Task: estimate the DFT-r2SCAN result for In2GaO4 (Fd-3m).
Answer: crystal density 6.65 g/cm³, energy relative to competing phases 212 meV/atom, cohesive energy 4.35 eV per atom and total DOS at the Fermi energy 0.19 per eV per atom

Task: estimate the r²SCAN+U result for Fe2Mo3O12 (Ia-3d).
Answer: crystal density 3.77 g/cm³ and energy relative to competing phases 60 meV/atom

Task: estimate the DFT-r2SCAN result for K4Li3Tl2Ga3F18 (Immm).
Answer: crystal density 4.87 g/cm³, energy relative to competing phases 6 meV/atom and cohesive energy 4.17 eV per atom

Q: What does DFT-r2SCAN give for KSc35As28Te14 (P-3)?
A: The crystal density is 4.60 g/cm³, the energy relative to competing phases is 52 meV/atom, the cohesive energy is 4.71 eV per atom and the total DOS at the Fermi energy is 0.16 per eV per atom.

Task: estimate the r²SCAN+rVV10 result for Sc(O2)(OH)·3H2O (Cm).
Answer: crystal density 2.15 g/cm³, energy relative to competing phases 115 meV/atom and cohesive energy 4.07 eV per atom

Q: What does DFT-r2SCAN give for cubic Y2O3 (Ia-3)?
A: The crystal density is 5.02 g/cm³ and the cohesive energy is 7.22 eV per atom.
As measured, it has a density of 5.03 g/cm³ (cubic, theoretical density) and a cohesive energy of 7.21 eV per atom (with the zero-point motion left in, extrapolated to 0 K, from enthalpies of formation and atomisation).

Task: estimate the DFT-r2SCAN result for ordered ZrGe0.125Si0.875 (C2).
Answer: crystal density 5.84 g/cm³, energy relative to competing phases 4 meV/atom, cohesive energy 6.09 eV per atom and total DOS at the Fermi energy 0.23 per eV per atom

Q: What does DFT-r2SCAN give for Zr6N5 (C2/m)?
A: The crystal density is 7.06 g/cm³, the energy relative to competing phases is 0 meV/atom, the cohesive energy is 7.07 eV per atom and the total DOS at the Fermi energy is 0.38 per eV per atom.

Task: estimate the r²SCAN+rVV10 result for Ga3AsSe3 (Pmm2).
Answer: crystal density 5.12 g/cm³, energy relative to competing phases 9 meV/atom and cohesive energy 3.51 eV per atom

Task: estimate the DFT-r2SCAN result for NiIrP (P4/nmm).
Answer: crystal density 11.86 g/cm³, energy relative to competing phases 26 meV/atom, cohesive energy 5.55 eV per atom and total DOS at the Fermi energy 0.35 per eV per atom

Task: estimate the DFT-r2SCAN result for CsBa2CaGe4 (Pmmn).
Answer: crystal density 4.72 g/cm³, energy relative to competing phases 64 meV/atom, cohesive energy 3.36 eV per atom and total DOS at the Fermi energy 0.40 per eV per atom

Q: What does DFT-r2SCAN give for Zr2RuPd2 (I4/mmm)?
A: The crystal density is 9.56 g/cm³, the energy relative to competing phases is 31 meV/atom, the cohesive energy is 5.90 eV per atom and the total DOS at the Fermi energy is 0.41 per eV per atom.

Task: estimate the DFT-PBEsol result for TaMo4C5 (P63/mmc).
Answer: crystal density 10.05 g/cm³, energy relative to competing phases 37 meV/atom and total DOS at the Fermi energy 0.29 per eV per atom

Task: estimate the DFT-r2SCAN result for AcNi2As2 (Pnma).
Answer: crystal density 8.72 g/cm³, energy relative to competing phases 1 meV/atom, cohesive energy 4.60 eV per atom and total DOS at the Fermi energy 0.43 per eV per atom

Q: What does DFT-r2SCAN give for TiPd5In4 (Cmmm)?
A: The crystal density is 10.09 g/cm³, the energy relative to competing phases is 40 meV/atom, the cohesive energy is 4.03 eV per atom and the total DOS at the Fermi energy is 0.50 per eV per atom.

Q: What does DFT-r2SCAN give for LiMgOF (Pnma)?
A: The crystal density is 2.94 g/cm³, the energy relative to competing phases is 138 meV/atom and the cohesive energy is 4.69 eV per atom.

Q: What does DFT-PBEsol give for MoIr5Pt3 (R-3m)?
A: The crystal density is 20.96 g/cm³, the energy relative to competing phases is 29 meV/atom and the total DOS at the Fermi energy is 0.99 per eV per atom.

Task: estimate the DFT-r2SCAN result for Ta3Mo (Fm-3m).
Answer: crystal density 15.33 g/cm³, energy relative to competing phases 58 meV/atom, cohesive energy 7.44 eV per atom and total DOS at the Fermi energy 1.01 per eV per atom

Q: What does DFT-r2SCAN give for BiZr2O2 (I4/mmm)?
A: The crystal density is 8.63 g/cm³, the energy relative to competing phases is 67 meV/atom, the cohesive energy is 6.24 eV per atom and the total DOS at the Fermi energy is 0.30 per eV per atom.

Task: estimate the DFT-r2SCAN result for KBa2HfTaO7 (P4/mmm).
Answer: crystal density 7.10 g/cm³, energy relative to competing phases 25 meV/atom and cohesive energy 6.50 eV per atom

Q: What does DFT-r2SCAN give for KPt4CdB2 (I-42m)?
A: The crystal density is 9.93 g/cm³, the energy relative to competing phases is 57 meV/atom, the cohesive energy is 4.99 eV per atom and the total DOS at the Fermi energy is 0.41 per eV per atom.

Q: What does r²SCAN+rVV10 give for TlAsS3 (Immm)?
A: The crystal density is 4.92 g/cm³ and the cohesive energy is 3.12 eV per atom.

Q: What does DFT-r2SCAN give for Hf7AsO16 (P1)?
A: The crystal density is 9.47 g/cm³, the energy relative to competing phases is 44 meV/atom and the cohesive energy is 7.32 eV per atom.

Q: What does r²SCAN+rVV10 give for Sc4ZrN5 (I4/m)?
A: The crystal density is 4.96 g/cm³, the energy relative to competing phases is -1 meV/atom, the cohesive energy is 6.92 eV per atom and the total DOS at the Fermi energy is 0.14 per eV per atom.

Task: estimate the DFT-r2SCAN result for PtIn (P213) (spin polarization neglected).
Answer: crystal density 14.31 g/cm³, cohesive energy 4.55 eV per atom and total DOS at the Fermi energy 0.279 per eV per atom

Task: estimate the r²SCAN+U result for LiFeAs2O7 (C2).
Answer: crystal density 4.19 g/cm³ and energy relative to competing phases -17 meV/atom

Task: estimate the DFT-r2SCAN result for MnAs (P63/mmc).
Answer: crystal density 6.04 g/cm³, energy relative to competing phases 34 meV/atom, cohesive energy 3.46 eV per atom and total DOS at the Fermi energy 0.33 per eV per atom
In the lab, MnAs (hexagonal, P63/mmc) shows a density of 6.2 g/cm³ (X-ray diffraction).

Task: estimate the r²SCANh result for Ba24N7HF24 (Cm).
Answer: crystal density 4.99 g/cm³

Task: estimate the r²SCAN+rVV10 result for CsTh2As2P (P63mc).
Answer: crystal density 6.73 g/cm³, energy relative to competing phases 20 meV/atom and cohesive energy 5.17 eV per atom

Task: estimate the DFT-r2SCAN result for NaPt3AgB (P6/mmm).
Answer: crystal density 12.26 g/cm³, energy relative to competing phases 48 meV/atom, cohesive energy 4.89 eV per atom and total DOS at the Fermi energy 0.25 per eV per atom

Task: estimate the DFT-r2SCAN result for TaW2Co2NiB3 (Pnma).
Answer: crystal density 13.55 g/cm³, energy relative to competing phases 4 meV/atom, cohesive energy 6.75 eV per atom and total DOS at the Fermi energy 0.22 per eV per atom

Q: What does DFT-r2SCAN give for Ca2CuGa2P3 (P-6m2)?
A: The crystal density is 3.88 g/cm³, the energy relative to competing phases is 9 meV/atom and the cohesive energy is 3.86 eV per atom.